Simulation summary

monoclinic HfZrSe6 in Pm, #6, isolated sheet, layer count 1 by PBE+D3(BJ) → computed energy band gap 0.22 eV
MnFeNi in I4mm, (110) surface, 6.9 Å film by GGA-PBE (remark: not the ground state) → surface energy γ 2.12 J m-2
monoclinic Pt2GeSi in Pm, #6, substitutional Pd on the Pt site (site 2 of 8), substituted fraction x = 1/16 by r²SCAN (remark: doubtful: it includes the strain energy of another functional's geometry) → substitution energy E_sub 0.09 eV
A15 V3Si in Pm-3n, neutral V-on-Si antisite, 32-atom cell by GGA-PBEsol → density of states within about 0.4 eV of the Fermi energy 1.161 states/eV per atom
B2 RuTi in Pm-3m, (110) surface, 4.4 Å film by r²SCAN → density of states within about 0.2 eV of the Fermi energy 0.742 states/eV per atom
monoclinic CoSb2 in P21/c, (001) surface, 11.5 Å film by GGA-PBE → density of states within about 0.2 eV of the Fermi energy 0.450 states/eV per atom
zinc-blende BeSe in F-43m by GGA-PBE → computed energy band gap 2.68 eV; vs lab value: band gap 4.2 eV
Ga3AsSb2 in Cmc21, (110) surface, 12.4 Å film by r2SCANh+D4 → ionization energy 5.16 eV
tetragonal Hf3TiC4 in P4/mmm, #123, (110) facet, 4.5 Å thick film by PET-MAD-S 1.6 (machine-learned potential) → surface energy γ 1.89 J m-2
tetragonal Mn2ZnAl in P4/mmm, #123 by PET-OMat-S (machine-learned potential) → bulk modulus 103 GPa
orthorhombic In2Al3P4As in Imm2, #44, (100) facet, 8.0 Å thick film by HSE06@PBE → computed Eg^dir 2.055 eV
hexagonal CoPd in P-6m2, #187, (11-20) facet, 8.0 Å thick film by GGA-PBEsol → surface energy γ 2.08 J m-2
t-HfO2, (100) facet, 7.1 Å thick film by HSE06@PBE → ionization energy 6.96 eV
D023 ZrAl3 in I4/mmm, #139, (100) facet, 8.0 Å thick film by r2SCAN+D3(BJ) → surface energy γ 2.08 J m-2
rhombohedral Na2Li2Ta3NbO12 in R3, #146 by LDA (remark: doubtful: it includes the strain energy of another functional's geometry) → formation energy -3.05 eV per atom
Li2SiO3 in Cmc21, neutral Li-on-Si antisite, 36-atom cell by LDA → computed maximum gap around the Fermi energy 4.432 eV, computed occupied-unoccupied gap 0.000 eV
CuS2 in Pa-3 by r²SCAN → computed energy band gap 0.00 eV; vs lab value: band gap 0 eV (a metal, no gap)
orthorhombic TaWMo2 in Cmm2, #35, (010) facet, 9.1 Å thick film by LDA → density of states within about 0.2 eV of the Fermi energy 0.813 states/eV per atom
monoclinic GaScO3 in Cm, #8 by MACE-MPA-0 (machine-learned potential) → mean atomic volume 11.7 Å³ per atom
monoclinic MoW3Te8 in Pm, #6, neutral W vacancy (site 1 of 3), 24-atom supercell, referenced to the pure elements by optB88-vdW (remark: doubtful: it includes the strain energy of another functional's geometry) → E_form 1.18 eV
NbWS2Te2 in P3m1, neutral Te vacancy (next to 3 Nb), 24-atom cell, from the pure elements by MACE-MPA-0 (machine-learned potential) (remark: doubtful: it includes the strain energy of another functional's geometry) → E_form 1.35 eV
Hg2SeTe in P3m1, (11-20) surface, 4.5 Å film by GGA-PBEsol → computed energy band gap 1.50 eV
orthorhombic PdNiGe2 in Pmn2_1, #31, neutral interstitial Ni, periodic cell with 32 atoms by GGA-PBEsol → density of states within about 0.4 eV of the Fermi energy 0.311 states/eV per atom
2H-TaS2, isolated sheet, layer count 1 by PBE+D3(BJ) → cleaving energy 0.53 J m-2